Simulation summary

Na3Si17 in Fd-3m
functional: OFR2
V/N: 19.8 A^3/atom

cubic Laves phase HfV2
functional: HSE06+D3
isotropic modulus of rigidity: 68.3 GPa
tensile modulus (isotropic): 176 GPa
Poisson coefficient ν in the isotropic approximation: 0.287
stiffness matrix element C11: 226 GPa
stiffness matrix element C12: 76.1 GPa
stiffness matrix element C13: 98.4 GPa
measured: Poisson's ratio = 0.37 (300 K, ultrasonic), C11 = 128 GPa (Laves C15, 200 K), C12 = 102 GPa (Laves C15, 200 K)

LiCaAlF6 (LiCAF)
functional: rVV10
stiffness matrix element C33: 107 GPa
stiffness matrix element C44: 52.0 GPa
stiffness matrix element C66: 38.0 GPa

ICl in P2_1/c
functional: r2SCAN+rVV10
E_form: -0.25 eV atom⁻¹
measured: formation enthalpy = -35 kJ/mol (monoclinic)

orthorhombic Fe7C3 in Pnma
functional: AM05
net magnetic moment μ: 1.09 μ_B/atom

1T-NiTe2 in P-3m1
functional: rev-vdW-DF2
longitudinal sound velocity: 3.55 km s⁻¹
speed of sound (shear): 1.93 km s⁻¹
Debye characteristic temperature: 221 K

KEuPSe4 in P21/m, on the r2SCAN+rVV10 structure
functional: B3LYP
computed band-gap energy: 1.74 eV
measured: band gap = 1.88 eV

rynersonite (CaTa2O6)
functional: PBE
ε(0): 47.9
measured: CaTa2O6 (phase not stated): static permittivity = 21.2 (microwave dielectric ceramic)

PrFe4P12 in Im-3
functional: vdW-DF2
V/N: 15.5 A^3/atom
measured: volume = 14.03 Å³/atom (diffraction)

B1 NaF
functional: r2SCANh
remark: of the electrons alone, at long wavelengths
optical refractive index: 1.34
birefringence: 0.000
measured: refractive index = 1.328 (at 486 nm)

B2 LaAg
functional: rVV10
length of lattice vector a: 3.846 Å
measured: a = 3.79 Å (CsCl type)

α-Hf
functional: r2SCAN0
isotropic modulus of rigidity: 81.5 GPa
tensile modulus (isotropic): 198 GPa
Poisson coefficient ν in the isotropic approximation: 0.218
stiffness matrix element C11: 220 GPa
stiffness matrix element C12: 67.8 GPa
stiffness matrix element C13: 58.4 GPa
measured: shear modulus = 56 GPa (hcp), Young's modulus = 143 GPa (hcp), Poisson's ratio = 0.26 (293 K), C11 = 181.1 GPa (single crystal, 300 K), C12 = 77.2 GPa (single crystal, 300 K), C13 = 66.1 GPa (hcp, single crystal, 298 K, contains 4.1 mass% Zr)

LuMnO3 in P63cm
functional: r2SCAN+D3
length of lattice vector a: 5.988 Å
cell length c: 11.372 Å
measured: a = 6.045, c = 11.394 Å

LaCoGe3 in I4mm
functional: revTPSS
net magnetic moment μ: 0.00 μ_B/atom

Cu2ZnSnS4 in I-4
functional: r2SCAN
E_form: -0.58 eV atom⁻¹
measured: formation enthalpy = -467.6 kJ/mol

BiCuOSe in P4/nmm
functional: HSEsol
computed band-gap energy: 1.12 eV
measured: band gap = 0.8 eV (ZrSiCuAs type, indirect)

wolframite-type MnWO4
functional: PBE
maximum Gamma-point phonon wavenumber with the LO-TO correction: 795 1/cm

BaCuTeF in P4/nmm
functional: r2SCAN
E_form: -2.15 eV atom⁻¹

BaHgSe2 in Pmc2_1, r2SCAN+rVV10 optimized structure
functional: PBE0
computed band-gap energy: 2.15 eV
measured: band gap = 1.56 eV (optical diffuse reflectance spectroscopy)

L12 LuPt3
functional: r2SCAN+D4
net magnetic moment μ: 0.00 μ_B/atom

Cr3C2 in Pnma
functional: revTPSS
stiffness matrix element C33: 556 GPa
stiffness matrix element C44: 253 GPa
stiffness matrix element C66: 268 GPa

Li2SO4·H2O in P21
functional: MS2
length of lattice vector a: 5.460 Å
length of lattice vector b: 4.834 Å
cell length c: 8.143 Å
lattice angle β: 107.08 °
measured: a = 5.448, b = 4.834, c = 8.141 Å (single crystal, 90 K, single-crystal X-ray diffraction, on the paper's own axes)

SrMgF4 in P21
functional: HSE06
length of lattice vector a: 7.564 Å
length of lattice vector b: 16.921 Å
cell length c: 7.820 Å
lattice angle β: 104.89 °

scheelite-type CaMoO4 in I41/a
functional: PBE
length of lattice vector a: 5.282 Å
cell length c: 11.571 Å
measured: a = 5.226, c = 11.43 Å (scheelite, 298 K, X-ray diffraction)